Measurements on unstrained Ti2CN (alloy, Fm-3m) find a Poisson's ratio of 0.17 (sound velocity). Calculations on Ti₂CN in P4/mmm (on the lattice of Zr2CN) with SevenNet-0 (machine-learned potential) yield a single-crystal elastic constant C44 of 90.35 GPa, a νH of 0.201, a longitudinal wave speed cL in a polycrystal of 6.587 km s⁻¹, a vt (polycrystal) of 4.030 km s⁻¹ and a Debye temperature from elastic constants of 566.9 K.
With PET-OMAD-S (machine-learned potential), we obtain for Mo3AlC2 in P63/mmc a single-crystal elastic constant C44 of 137.7 GPa, a νH of 0.291, a longitudinal wave speed cL in a polycrystal of 6.711 km s⁻¹, a vt (polycrystal) of 3.641 km s⁻¹ and a Debye temperature from elastic constants of 526.8 K.
Calculations on In₄Ga₄SSe₇ in P3m1 with PET-OMAD-S+D3(BJ) (machine-learned potential) yield a single-crystal elastic constant C44 of 14.34 GPa and a νH of 0.269.
Calculations on Al₅P₄Bi in I-4 with GFN1-xTB (tight binding) yield a single-crystal elastic constant C44 of 37.53 GPa.
With EAM (force field), we obtain for Co₂PtNi₂ in R-3m a single-crystal elastic constant C44 of 57.83 GPa.
Calculations on LiAg₂Al in Fm-3m (on the lattice of LiAg2In) with DFT-PBEsol yield a single-crystal elastic constant C44 of 41.72 GPa, a νH of 0.260, a longitudinal wave speed cL in a polycrystal of 3.540 km s⁻¹, a vt (polycrystal) of 2.015 km s⁻¹ and a Debye temperature from elastic constants of 258.3 K.
With PBE+D3(BJ), we obtain for ZnGeN2 in P-6m2 a single-crystal elastic constant C44 of -1.72 GPa.
With PET-MAD-S 1.6+D3(BJ) (machine-learned potential), we obtain for HfSiC2 in P63mc a single-crystal elastic constant C44 of 58.45 GPa.
With rigid-ion Morse (force field), we obtain for MgCoO₂ in P3m1 (remark: not the ground state) a single-crystal elastic constant C44 of 39.93 GPa, a νH of 0.377, a longitudinal wave speed cL in a polycrystal of 6.329 km s⁻¹, a vt (polycrystal) of 2.812 km s⁻¹ and a Debye temperature from elastic constants of 412.3 K.
Calculations on ScBa₂BiO₆ in P4/mmm with MACE-MPA-0 (machine-learned potential) yield a single-crystal elastic constant C44 of 57.82 GPa.
Calculations on Ta₆AlSiC₄ in P-6m2 with PET-OMat-S (machine-learned potential) yield a single-crystal elastic constant C44 of 175.1 GPa.
With rigid-ion Morse (force field), we obtain for MgCo₇O₈ in P3m1 (remark: not the ground state) a single-crystal elastic constant C44 of 39.99 GPa, a νH of 0.370, a longitudinal wave speed cL in a polycrystal of 5.746 km s⁻¹, a vt (polycrystal) of 2.606 km s⁻¹ and a Debye temperature from elastic constants of 382.2 K.